Computed values

SrB2MnO6 [#148]
functional: r2SCAN meta-GGA
largest spin moment on one atom: 2.671 μB

Mo4AlS8 [#119]
functional: HISS
largest spin moment on one atom: 0.219 μB

FeIn2S4 [I-42m]
functional: PBE0-1/3
largest spin moment on one atom: 3.568 μB

K2SrCr2O8 [R-3m], neutral O vacancy (2-fold site), 52-atom cell
functional: r2SCAN meta-GGA
remark: doubtful: differences from other cells or methods may come from unequal k-meshes, smearings or other settings
largest spin moment on one atom: 1.368 μB

Ta2VO6 [#136], (100) slab, 4.8 Å thick film
functional: MGGAC
remark: not the ground state
largest spin moment on one atom: 2.543 μB

Na2H2Ni3P2O10 [#2]
functional: r2SCAN meta-GGA
largest spin moment on one atom: 1.689 μB

VTeSe4 [#12], two-dimensional crystal, 1 layer thick
functional: HSE06+D3(BJ)
largest spin moment on one atom: 1.752 μB

NpOSe [#129], (100) slab, 9.5 Å thick film
functional: r2SCAN meta-GGA
largest spin moment on one atom: 3.282 μB

La2CoMnO6 [P21/c]
functional: r2SCAN meta-GGA
largest spin moment on one atom: 2.793 μB

Ga6P3AsSb2 [#156], neutral antimony vacancy (site 2 of 2), supercell size: 36 atoms
functional: DFT (PBEsol)
remark: doubtful
largest spin moment on one atom: 0.033 μB

VMo2TaS8 [#156]
functional: r2SCAN meta-GGA
largest spin moment on one atom: 0.982 μB

CsAgRuBr5Cl [#1]
functional: TASK
largest spin moment on one atom: 1.366 μB

CrPS4 [#12]
functional: HSE06 hybrid DFT
largest spin moment on one atom: 2.842 μB
observed: ordered moment 2.8 μB (for Cr, 3 K, neutron powder diffraction)

K3TeH [#221], bismuth substitutional on tellurium, site fraction 1/8
functional: DFT-LDA
remark: doubtful: differences from other cells or methods may come from unequal k-meshes, smearings or other settings
largest spin moment on one atom: 0.426 μB

OsHBr4Cl2 [#2]
functional: r2SCAN+D3(BJ)
largest spin moment on one atom: 1.957 μB
energy of mixing from OsHBr6 and OsHCl6 in the C2/m structure: 1.813 meV/atom

Cs4RhO4 [#12]
functional: SCAN
largest spin moment on one atom: 1.618 μB
median energy of the optical transitions: 6.154 eV